Calculations on Ca1 Hf2 O6 Zn1 in Imm2, no. 44 with r²SCAN yield a formation energy of -3.19 eV/atom.

Calculations on Al2 Ga1 Sb3 in I-4m2, no. 119 with GW (G₀W₀@r²SCAN) yield a calculated smallest direct gap of 1.515 eV.

Calculations on ScGaAlN3 in Imm2 (+1.5% uniaxial strain along [010]) with PBEsol yield a volume of 9.8 Å³/atom.

With MS-PBEl, we obtain for W4AlC in I422 a density of states within about 0.4 eV of the Fermi level of 0.587 states/eV per atom.

With PBEsol, we obtain for Co2 Pb2 Sr1 in I4/mmm, no. 139 (remark: without LO-TO splitting) a highest zone-center phonon of 216 cm-1.

Calculations on orthorhombic copper germanium selenide (+1% biaxial strain in the (010) plane, other dimensions held) with TM yield a calculated band gap of 0.00 eV. In the lab, unstrained Cu2GeSe3 (Imm2) shows a band gap of 0.8 eV (thermal gap).

With HSE06, we obtain for B2 Mn2 Rh1 in Cmmm, no. 65 a density of states within about 0.2 eV of the Fermi level of 0.219 states/eV per atom, a spin polarisation near the Fermi level of 36.79 % and a largest spin moment on one atom of 3.777 μB.

With HISS, we obtain for Be1 Cu2 F8 Mg1 in P-1, no. 2 a magnetic moment of 0.17 μB/atom.

Calculations on In1 N6 Sc5 in Pmmm, no. 47 with SevenNet-0 (machine-learned potential) yield a lowest optical phonon at the zone centre (negative if imaginary) of 108.1 cm⁻¹.

With PET-MAD-S 1.6 (machine-learned potential), we obtain for Ag2CaSnCl6 in R3 (remark: without LO-TO splitting) a highest zone-center phonon of 233 cm-1.

With PBEsol, we obtain for SrAg2SnSi in I4mm a bulk modulus of 71 GPa.

Calculations on C1 N2 Ta2 Ti4 in C2, no. 5 with r²SCAN yield an electron-phonon coupling constant λ of 0.684 and an electrons' mean free path at 300 K of 1.982 nm.

Calculations on Bi2TeSe2 in C2/m with r²SCAN+D3(BJ) yield a volume of 31.1 Å³/atom. When Bi2TeSe2 (R-3m) is measured, the volume is 29.43 Å³/atom (diffraction).

With PBEsol, we obtain for Lu1 P1 Pt1 in Amm2, no. 38 a volume of 17.7 Å³/atom.

Calculations on Ba1 Ga2 Mg4 Sn1 in P4/mmm, no. 123 with HSE06 yield a volume of 26.0 Å³/atom.

With PET-MAD-S 1.6 (machine-learned potential), we obtain for SrAuSb in P-6m2 a bulk modulus of 52 GPa.

Calculations on Ruddlesden-Popper barium orthostannate in I4/mmm, no. 139 with GW (G₀W₀@HSE06) yield a calculated band gap of 4.97 eV.

Calculations on lithium orthoniobate in Imm2, no. 44 with PBEsol yield a density of 1.965 g/cm³, a mean distance to the nearest neighbour of 1.864 Å, a lattice constant a of 5.768 Å, a lattice constant b of 6.848 Å, a lattice constant c of 7.605 Å and a mean distance from the Li site to its first shell of neighbours of 1.946 Å.

Calculations on Cd3 S5 Se1 Zn3 in P3m1, no. 156 with PET-OMAD-S (machine-learned potential) yield a bulk modulus of 64 GPa.

With HSE06, we obtain for Al1 Cu2 Si2 in P-3m1, no. 164 a lowest optical phonon at the zone centre (negative if imaginary) of -68.33 cm⁻¹.

Calculations on Co4 Ta1 W1 in Cmmm, no. 65 with EAM (force field) (remark: doubtful: it relaxed to a cell whose proportions differ from the given one's by over 8%) yield a volume of 12.9 Å³/atom.

Calculations on Ni3Se5O in R3 with r²SCAN+rVV10 yield a density of states within about 0.4 eV of the Fermi level of 0.442 states/eV per atom, a shear modulus (Hill average) of 25.27 GPa, a Young's modulus (Hill average) of 65.91 GPa, a highest zone-centre vibration of the computed cell of 410.0 cm⁻¹ and a Poisson's ratio (Hill average) of 0.304.

Calculations on Al1 B2 N3 in Cm, no. 8 (-1% uniaxial strain along [100]) with r²SCAN+rVV10 (remark: without LO-TO splitting) yield a highest zone-center phonon of 1320 cm-1.

With HISS, we obtain for Fe1 Mn4 in I4/m, no. 87 (at 4 GPa) a magnetic moment of 0.00 μB/atom.

With rev-vdW-DF2, we obtain for Heusler ScPd2Sn in Fm-3m (+2% uniaxial strain along [001]) a volume of 18.0 Å³/atom. Measurements on unstrained ScPd2Sn (Fm-3m) find a volume of 17.19 Å³/atom (diffraction).

With HSE06+D3, we obtain for Br6 In1 Rh1 in C2, no. 5 a density of 4.867 g/cm³, a mean distance to the nearest neighbour of 2.504 Å, a lattice constant a of 6.589 Å, a lattice constant b of 11.38 Å, a lattice constant c of 6.682 Å and a β of the conventional cell of 108.3 °.

Calculations on Ag1 Cu2 Ta1 in P4/mmm, no. 123 with r²SCAN yield a volume of 14.6 Å³/atom.

With r²SCAN+D3(BJ)-ATM, we obtain for TiZrSn2Bi2 in P4mm a formation energy of -0.30 eV/atom.

Calculations on LaPt4Zn2 in I4/mmm with r²SCAN+rVV10 yield a formation energy of -0.70 eV/atom.

Calculations on ordered K1.5Na0.5Mo0.5W0.5O4 in P3m1, no. 156 (+1% uniaxial strain along [11-20]) with SOGGA yield a volume of 17.1 Å³/atom.

Calculations on Ge1 Li2 Pb1 S2 Se1 Te1 in Cm, no. 8 with optPBE-vdW (remark: doubtful) yield a hole mass (harmonic mean over directions) of 0.802 m_e.

Calculations on Al1 Ir1 Ti1 Zn1 in F-43m, no. 216 (-3% uniaxial strain along [111]) with PBEsol yield a volume of 13.9 Å³/atom.